Task: estimate the DFT (r2SCAN) result for HfTa<sub>3</sub>Si<sub>2</sub> (Fmm2, orthorhombic).
Answer: D(E) averaged from about 0.2 eV below to about 0.2 eV above E<sub>F</sub> 0.527 states/eV per atom

Q: What does EAM (force field) give for W (Im-3m)?
A: The longitudinal sound speed in the polycrystalline material is 5.193 km s⁻¹, the transverse sound velocity v<sub>t</sub> of the polycrystalline aggregate is 2.869 km s⁻¹ and the elastic-constant Debye temperature T<sub>D</sub> is 378.9 K.
Experiment gives it a longitudinal speed of sound of 5.18 km/s (ultrasonic), a transverse speed of sound of 2963 m/s (isotropic, derived from tabulated elastic moduli) and a Debye temperature of 383 K (compiled low-temperature limit).

Q: What does DFT (r2SCAN) give for a Bi<sub>Sb</sub> center in Ni<sub>2</sub>AuInSb (P3m1, trigonal) (1 in 6)?
A: The substitution energy is 0.8 eV.

Q: What does optB88-vdW give for a Pt<sub>Ni</sub> center in ScRh<sub>2</sub>Ni (P4/mmm, tetragonal) (1 in 8)?
A: The D(E) averaged from about 0.4 eV below to about 0.4 eV above E<sub>F</sub> is 1.044 states/eV per atom.